Calculated properties

HfZrCoNi (Amm2) | rev-vdW-DF2 | formation energy per atom: -0.48 eV atom⁻¹
barium magnesium aluminum silicide BaMgAl₂Si (Imm2) | SCAN (remark: doubtful: it includes the strain energy of another functional's geometry) | formation energy per atom: -0.29 eV atom⁻¹
Sn₄Pb₂SiC (I-4) | HSE06 | formation energy per atom: 0.45 eV atom⁻¹
Na₂BiOF₅ (I4mm) | HSE06 | formation energy per atom: -2.03 eV atom⁻¹
SrWO4 (R-3m) | PBEsol | formation energy per atom: -2.43 eV atom⁻¹; vs lab value: SrWO4 (I41/a): formation enthalpy = -393 kcal/mol, or -2.84 eV/atom (298 K)
beryllium zinc telluride BeZn₃Te₄ (I-42m) | BLYP (remark: doubtful: it includes the strain energy of another functional's geometry) | formation energy per atom: -0.50 eV atom⁻¹
tetragonal potassium azide | RPA@r2SCAN (remark: doubtful: it includes the strain energy of another functional's geometry) | formation energy per atom: -0.03 eV atom⁻¹; vs lab value: formation enthalpy = 1.381 kJ/mol (thermochemical measurement)
copper zirconium chloride Cu₂ZrCl₆ (R3) | r2SCAN+D3(BJ) | formation energy per atom: -1.45 eV atom⁻¹